Calculated properties

DFT-r2SCAN run on AcPbGe (131) surface in Cmcm, No. 63 finished: work function = 3.23 eV
DFT-PBEsol run on NbMoN3 (102) surface in Cmcm, No. 63 finished: surface energy = 1.17 J/m2
DFT-r2SCAN run on Fe2BeAl3 in Fd-3m finished: net moment = 0.00 μB/atom
r²SCAN+rVV10 run on Ca4Sb2Te in I-42d, No. 122 finished: volume = 30.0 Å³/atom
r²SCAN+U run on SrLa2O4 in R-3m finished: net moment = 0.00 μB/atom
DFT-r2SCAN run on TlCuThSeS2 (010) surface in Cmcm, No. 63 finished: ionization energy = 4.53 eV
r²SCAN+rVV10 run on Li2AgAs in Cmcm, No. 63, neutral Vac_Ag, Ag-rich finished: defect formation energy = 0.67 eV
the study of doping limits (r²SCAN+rVV10, against HSE06's band edges) run on Y2Te2Se in R-3m finished: p-type doping limit above the valence-band top = 0.44 eV, n-type doping limit below the conduction-band bottom = -0.74 eV
DFT-r2SCAN run on KSr4GdYAl(BO3)6 in P1 finished: bulk modulus = 82 GPa
DFT-r2SCAN run on RbSrGa(PO4)2 in C222 finished: computed band gap = 4.83 eV
a learned potential, on slabs that it relaxed and DFT didn't run on KNb5O8 in P4/m, No. 83 finished: mean surface energy of the equilibrium shape, from slabs that a learned potential relaxed and DFT didn't = 1.32 J/m², share of the equilibrium shape on its main form of face, from slabs that a learned potential relaxed and DFT didn't = 57 %, flatness of the equilibrium shape, from slabs that a learned potential relaxed and DFT didn't = 1, elongation of the equilibrium shape, from slabs that a learned potential relaxed and DFT didn't = 1.41, sphericity of the equilibrium shape, from slabs that a learned potential relaxed and DFT didn't = 0.88
DFT-PBEsol run on CaY4AgAlBi in Fmmm, No. 69 finished: volume = 26.8 Å³/atom
DFT-r2SCAN run on Hf4TlC2Bi3 in P-3m1, No. 164 (remark: with spin-orbit coupling) finished: energy above competing phases = 54 meV/atom
r²SCAN+D4 run on AlTiTe3Cl in P-3m1, No. 164 finished: shear modulus = 12 GPa, Young's modulus = 31 GPa
DFT-r2SCAN run on CoNi2B in Pnma, No. 62 finished: shear modulus = 89 GPa, Young's modulus = 237 GPa
RPBE run on Rh4Pd2Pt (0001) surface in R3m, No. 160 finished: adsorption energy of H by RPBE = -0.33 eV
HSE06+D3 run on Mn15IrO48Cl16 in Pm finished: computed band gap with spin-orbit coupling = 1.98 eV, density = 2.74 g/cm³
DFT-r2SCAN run on MoSi2-type Au2Al (110) surface in I4/mmm, No. 139 finished: work function = 4.80 eV
DFT-HSE06 run on Zn3P2S8 in P-4n2, No. 118 finished: computed least direct gap = 3.46 eV; vs observed: band gap 3.12 eV (optical)
DFT-HSE06 run on V2O3 in C2/c finished: energy of formation = -2.77 eV/atom; vs observed: V2O3 (R-3c): formation enthalpy -2.5276 eV/atom (298 K)
r²SCAN+D4 run on As2S11 in P1, No. 1 finished: energy of formation = -0.05 eV/atom
DFT-r2SCAN run on Y4Te5 in I4/m, No. 87 finished: energy of formation = -1.65 eV/atom
r²SCAN+U run on BaMn(PO4)2 in C2/m finished: net moment = 0.00 μB/atom
HSE06, as a correction to r²SCAN+rVV10 run on Bi2OSe2 (001) surface in P4/nmm, No. 129 finished: ionisation energy by HSE06 = 5.44 eV, electron affinity by HSE06 at the most stable face = 4.43 eV